Simulation summary

| crystal | space group | method | remark | calculated E_g [eV] | observed |
|---|---|---|---|---|---|
| cubic Er6Cu16Al7 | Fm-3m, cubic | r²SCAN | 4f levels left out | 0.00 | - |
| hexagonal Ca4Mg3H14 | P-62m, hexagonal | HSE06 | - | 4.20 | - |
| Ca4AsCl5 | Cmmm | r2SCANh | - | 2.78 | - |
| tetragonal Ca2ZrO4 | P4122, tetragonal | HSE06 | - | 5.81 | - |
| orthorhombic Sr3Sn4 | Cmcm, orthorhombic | r²SCAN | - | 0.00 | - |
| triclinic Li3Nb3TeO12 | P1, triclinic | DD-r2SCANH with spin-orbit coupling | - | 4.72 | - |
| alpha-MnMoO4-type chromium orthovanadate | - | HSE06 | - | 3.66 | CrVO4 (orthorhombic CrVO4-type (phase III), Cmcm): band gap 2.62 eV (powder, 300 K, optical absorption) |
| monoclinic palladium sulfite (PdSO3) | P21/m, monoclinic | HSE06 | - | 2.37 | - |
| MgInGaO4 | P4122 | r2SCANh | - | 3.78 | - |
| C2H5N3S2 | P21 | r2SCAN+rVV10 | - | 2.39 | - |
| monoclinic KLaSiSe4 | P21, monoclinic | HSE06 | - | 3.10 | - |
| cubic BaTaO3 | Pm-3m, cubic | r²SCAN | - | 0.00 | - |